Calculated properties

[AMSET without the carriers' screening of phonons (r2SCAN's bands fitted to HSE06's, with spin-orbit coupling)] K2ZnSe2 in Ibam: Fröhlich scattering fraction for holes in the impurity-free crystal at 600 K = 98 %, AMSET peak σS² along the most favorable axis divided by σS² along the least favorable axis at equal p-type doping and 600 K = 2.4, p-type PF_max (AMSET, best axis, 600 K) = 2.4 μW/(cm K²), AMSET electrical conductivity at 600 K for a hole concentration of 10¹⁹ cm⁻³ = 1 S/cm, hole mobility at p = 10¹⁹ cm⁻³ and 600 K (AMSET) = 1 cm²/Vs
[r²SCAN] tetragonal AgZn2GaSe4 in I-42m, no. 121, (102) surface plane: specific surface energy = 0.39 J/m2
[r²SCAN] rhombohedral La2Rh4Zn3 in R-3m, no. 166: volume per atom = 18.1 A^3/atom
[HSE] rhombohedral Sc2Zr5O13 in R3, no. 146: calculated minimum direct energy gap = 5.56 eV, calculated band gap in the presence of spin-orbit coupling = 5.45 eV
[r²SCAN] tetragonal HfGeSe in P4/nmm, no. 129: volume per atom = 18.8 A^3/atom; vs observed: volume 18.61 Å³/atom (diffraction)
[Boltzmann equation in r2SCAN+rVV10] orthorhombic CdAlSbSe in Pmn2_1, no. 31, temperature: 300: isotropic average of the lattice thermal conductivity tensor at 300 K (Boltzmann transport, r2SCAN meta-GGA) = 6.13 W/(m K), r2SCAN BTE phonon thermal conductivity κph in the direction of poorest heat conduction at 300 K = 4.75 W/(m K), lattice thermal conductivity anisotropy ratio κ_max/κ_min at 300 K (BTE, r2SCAN) = 1.59, mean fractional phonon linewidth at T = 300 K from r²SCAN Boltzmann transport calculations = 1.19 %, Wigner coherence term as a fraction of the total lattice thermal conductivity at 300 K (r2SCAN, Boltzmann transport) = 0.88 %
[HSEsol] orthorhombic Mg2CdZn2Se5 in Imm2, no. 44: calculated minimum direct energy gap = 2.36 eV, calculated band gap in the presence of spin-orbit coupling = 2.28 eV, theoretical density = 4.60 g/cm^3, E_hull (compound itself excluded from the hull) = 22 meV/atom
[r2SCAN+rVV10] Pr2TeS in R3m: formation energy from the elements = -2.03 eV per atom
[r²SCAN] monoclinic Hg3SeS2 in Cc, no. 9: shear modulus μ = 14 GPa, Young's modulus (Y) = 39 GPa
[r2SCAN with the gap of HSE06, with independent particles] rhombohedral K4BeAs2 in R-3m, no. 166: film k at 193 nm = 1.54, Re(ñ) of the film at 193 nm = 1.21
[r²SCAN] LaAgTe2 in P3m1: volume per atom = 34.4 A^3/atom
[TASK] monoclinic HfO2: calculated electronic band gap = 5.42 eV; vs observed: band gap 6.0 eV (monoclinic, approximate)
[PBEsol+U, on the structure from r2SCAN+U, of the electrons alone, at long wavelengths] cubic BiCu7O12 in Im-3, no. 204: index of refraction = 6.524, optical birefringence = 0.000
[r2SCAN+rVV10] monoclinic MgZr5N6 in C2/m, no. 12: compression modulus = 249 GPa
[HSE] tetragonal Cd2GeSiP4 in I-4, no. 82: calculated minimum direct energy gap = 2.09 eV, theoretical density = 4.27 g/cm^3, E_hull (compound itself excluded from the hull) = 0 meV/atom
[r2SCAN+rVV10] orthorhombic Zr3Ag4Zn2 in Cccm, no. 66, (111) surface plane: specific surface energy = 1.85 J/m2
[r²SCAN] orthorhombic Fe2Rh5Si in Pbam, no. 55: theoretical density = 10.22 g/cm^3, E_hull (compound itself excluded from the hull) = -8 meV/atom, energy of cohesion = 5.56 eV per atom, density of states at the Fermi energy = 0.39 per eV per atom
[r²SCAN] Sr2Cu3O4Cl2 in I4/mmm, (001) surface (remark: may be polar): specific surface energy = 1.07 J/m2
[r²SCAN] orthorhombic TmPdGa in Pnma, no. 62: shear modulus μ = 29 GPa, Young's modulus (Y) = 80 GPa
[r²SCAN] orthorhombic Ba2PbBi2 in Immm, no. 71: theoretical density = 7.59 g/cm^3, E_hull (compound itself excluded from the hull) = 1 meV/atom, energy of cohesion = 3.17 eV per atom, density of states at the Fermi energy = 0.38 per eV per atom
[HSE] Y4NiMn3O12 in P-1, temperature: 300 (remark: without scattering by spins, k-mesh untested): largest eigenvalue of the κl tensor at 300 K (HSE06 + BTE) = 5.88 W/(m K), κL,avg (300 K, isotopically pure, BTE, HSE06) = 5.40 W/(m K), lattice contribution to the a-axis thermal conductivity at 300 K (HSE06 + BTE) = 5.72 W/(m K), b-axis lattice thermal conductivity at 300 K (HSE06, phonon BTE) = 5.42 W/(m K), phonon thermal conductivity along c at 300 K from Boltzmann transport calculations with the HSE06 hybrid functional = 5.02 W/(m K)
[Boltzmann equation in r2SCAN, with Sr's mass set to 40.1] tetragonal SrTi4O9 in P4/n, no. 85, temperature: 300, mass of: Sr, mass: 40.1 (remark: relaxed again to a c axis 7% shorter than its try's): wave-like tunneling fraction of the lattice thermal conductivity at 300 K from the Boltzmann transport equation in r2SCAN with the mass of one element altered = 7.38 %, 4-phonon to total scattering rate ratio τ_4ph⁻¹/τ_tot⁻¹ for heat-carrying modes with one element's mass rescaled (phonon BTE, r2SCAN, 300 K) = 5.1 %, phonon mean free path at 50% cumulative lattice thermal conductivity at 300 K (BTE, r2SCAN, one element's mass changed) = 41.6 nm, κph,a (300 K, r2SCAN BTE, modified mass for one atomic species) = 8.86 W/(m K), κl,b (300 K, BTE, r2SCAN, mass substitution on one element) = 8.86 W/(m K), lattice thermal conductivity along the c axis at 300 K (BTE, r2SCAN, one element's mass modified) = 3.64 W/(m K)
[r²SCAN] cubic Nb3Ni in Pm-3n, no. 223, (210) surface plane, nonmagnetic calculation: WF = 3.99 eV
[r²SCAN] tetragonal Cd3BeTe4 in I-42m, no. 121, temperature: 300: lattice thermal conductivity along the most conductive direction at 300 K (BTE, r2SCAN) = 4.59 W/(m K), κL (avg., isotopically pure, 300 K, r2SCAN-BTE) = 4.42 W/(m K), proportion of heat-carrying phonon scattering due to four-phonon interactions in an r2SCAN BTE calculation at 300 K = 19.9 %, phonon MFP at 50% of cumulative κL at 300 K from the Boltzmann transport equation with r2SCAN = 105.5 nm, a-axis lattice thermal conductivity at 300 K (r2SCAN, phonon BTE) = 4.59 W/(m K), r2SCAN lattice thermal conductivity κL in the b direction at 300 K from the phonon Boltzmann equation = 4.59 W/(m K)